Computed values

| compound | space group | system | functional | result | experiment |
|---|---|---|---|---|---|
| 3C-silicon carbide | - | under uniaxial strain of +2.4% in the [001] direction | rSCAN | energy relative to the unstrained cell 6.544 meV/atom; uniaxial stress, positive in tension 8.676 GPa | - |
| Zn2SiO4 | I-42d | +6.75% shear strain between [110] and [001] | PBE | calculated smallest direct gap 2.652 eV | unstrained Zn2SiO4 (willemite, R-3): band gap = 5.4 eV |
| GaBP2 | P3m1 | - | revPBE | bulk modulus 99 GPa | - |
| LuAlO3 | R-3c | - | PBEsol | volume 9.9 Å³ per atom | - |
| Cd4S3Se | P-43m | +2% uniaxial strain along [110] | PBE | mean electron effective mass 0.10 electron masses | - |
| Au2PdNiSi4 | Pm | - | PBE | calculated band gap 0.00 eV | - |
| ε-indium monoselenide | - | - | PBE+D3 | calculated smallest direct gap 0.229 eV | band gap = 1.31 eV (4 K, near-band-edge photoluminescence peak) |
| Sr2HfZrO6 | P4/mcc | - | HSE06@PBE | calculated band gap 5.74 eV | - |
| ordered AlP0.5As0.5 | P3m1 | under biaxial strain of -0.75% in the (0001) plane | r2SCAN | strain normal to the (0001) plane 0.376 % | - |
| Ba2CoAlO5 | Imma | - | PBE+U | largest spin moment on one atom 2.770 μB | - |
| TiHf2NbSe8 | Cmm2 | - | MACE-MPA-0 (machine-learned potential) | volume 25.2 Å³ per atom | - |
| KCu4S3 | P4/mmm | - | MACE-MPA-0 (machine-learned potential) | formation energy -0.42 eV per atom | - |